Calculated properties

* AgIO4 in I41/a: r2SCAN+rVV10 volume 13.8 Å³/atom; vs measured: volume = 14.51 Å³/atom (diffraction)